Calculated properties

In the lab, unstrained AlAs (F-43m) shows a smallest direct gap of 3.01 eV (300 K).
Task: estimate the HSE06 hybrid DFT result for zinc-blende AlAs (F-43m, no. 216) (-2.4% uniaxial strain along [110]).
Answer: computed minimum direct band gap 2.761 eV

When unstrained InP (F-43m) is measured, the band gap is 1.42 eV.
Q: What does PBE+D3(BJ) give for zinc-blende InP (F-43m, no. 216) (+2.4% uniaxial strain along [111])?
A: The computed minimum direct band gap is 0.470 eV.

As measured, AlSb (F-43m) has a smallest direct gap of 2.22 eV (single crystal, 300 K, p-type, electroreflectance).
Q: What does PBE+D3 give for AlSb (F-43m, no. 216) (+1.5% biaxial strain in the (110) plane)?
A: The computed minimum direct band gap is 1.150 eV.

Q: What does HSE06 hybrid DFT give for rhombohedral Al4C3 (+1.6% uniaxial strain along [0001])?
A: The computed minimum direct band gap is 2.943 eV.

When SrSe (Fm-3m) is measured, the smallest direct gap is 4.47 eV (NaCl structure, 2 K, at X).
Task: estimate the r2SCAN meta-GGA result for rock-salt SrSe.
Answer: computed minimum direct band gap 3.271 eV

Measurements on ZnS (F-43m) find a band gap of 3.54 eV (sphalerite, 298 K).
Task: estimate the DFT-LDA result for sphalerite (ZnS).
Answer: computed minimum direct band gap 2.161 eV

Task: estimate the PBE0@PBE result for CaC2-I.
Answer: computed minimum direct band gap 4.506 eV

Q: What does PW91 give for ordered Mg0.5Zn0.5S0.5Se0.5 (Pmm2, no. 25) (+1.6% biaxial strain in the (010) plane)?
A: The computed minimum direct band gap is 1.898 eV.

When unstrained BeO (P63mc) is measured, the band gap is 10.6 eV.
Task: estimate the HSE06 hybrid DFT result for β-BeO (+1.5% shear strain between [100] and [001]).
Answer: computed minimum direct band gap 9.138 eV

Experiment gives unstrained CdSe (sphalerite, F-43m) a band gap of 1.7 eV (300 K, direct).
Task: estimate the PBE0@PBE result for sphalerite-type CdSe (+2.4% biaxial strain in the (111) plane).
Answer: computed minimum direct band gap 1.840 eV

Experiment gives BN (hexagonal (layered), P63/mmc) a smallest direct gap of 6.42 eV (film, 300 K, photocurrent excitation spectroscopy).
Task: estimate the GFN1-xTB (tight binding) result for BN (Fmm2, no. 42) (+3% biaxial strain in the (010) plane).
Answer: computed minimum direct band gap 3.627 eV

Task: estimate the DFT (PBEsol) result for tetragonal BaO2 (I4/mmm).
Answer: computed minimum direct band gap 2.096 eV

Q: What does HSE06@PBE give for Al3AsSb2 (P3m1) (+3% uniaxial strain along [0001])?
A: The computed minimum direct band gap is 0.975 eV.

Q: What does GW (G₀W₀@PBE) give for cubic BaCl2 (Fm-3m, no. 225) (at 6 GPa)?
A: The computed minimum direct band gap is 8.013 eV.

As measured, TlInS2 (monoclinic layered, C2/c) has a smallest direct gap of 2.28 eV (300 K, optical measurements).
Task: estimate the GW (G₀W₀@PBE) result for TlInS2-III (P6_3/mmc, no. 194).
Answer: computed minimum direct band gap 1.778 eV

Experimentally, CaO (Fm-3m) has a smallest direct gap of 6.88 eV (NaCl type, single crystal, 2 K, direct gap at X point).
Task: estimate the HSE06 hybrid DFT result for B1 CaO.
Answer: computed minimum direct band gap 5.663 eV

In experiments on Ga0.25Al0.75N (alloy, P63mc), the band gap is 5.2 eV (film, doped, 295 K, photoluminescence).
Task: estimate the DFT (PBEsol) result for ordered Ga0.25Al0.75N (I-42m, no. 121) (-4.5% biaxial strain in the (100) plane).
Answer: computed minimum direct band gap 3.037 eV

Q: What does HSE06@PBE give for AlBP2 (P3m1) (-0.5% biaxial strain in the (11-20) plane)?
A: The computed minimum direct band gap is 2.071 eV.

Experiment gives Li3Sb (Fm-3m) a smallest direct gap of 3.1 eV (film, optical).
Q: What does DFT (PBEsol) give for Li3Sb (Fm-3m, no. 225)?
A: The computed minimum direct band gap is 2.421 eV.

Measurements on unstrained SiO2 (P42/mnm) find an optical gap of 8.75 eV (single crystal, 290 K, optical absorption threshold).
Task: estimate the GW (G₀W₀@PBE) result for stishovite (SiO2) (P42/mnm) (+2% uniaxial strain along [100]).
Answer: computed minimum direct band gap 8.271 eV

Task: estimate the GW (G₀W₀@PBE) result for antifluorite Na2Te (+0.8% uniaxial strain along [110]).
Answer: computed minimum direct band gap 3.483 eV

Task: estimate the r2SCAN meta-GGA result for TiSiC2 (R3m, no. 160) (+0.75% biaxial strain in the (0001) plane).
Answer: computed minimum direct band gap 1.684 eV

Task: estimate the HSE06+D3(BJ) result for antifluorite Na2Se (Fm-3m, no. 225) (-3% uniaxial strain along [001]).
Answer: computed minimum direct band gap 3.028 eV

Measurements on InSb (zinc blende, F-43m) at ambient pressure find a band gap of 0.23 eV (literature experimental data extrapolated to 0 K).
Task: estimate the DFT (PBE) result for zinc-blende InSb (F-43m, no. 216) (at 8 GPa).
Answer: computed minimum direct band gap 0.338 eV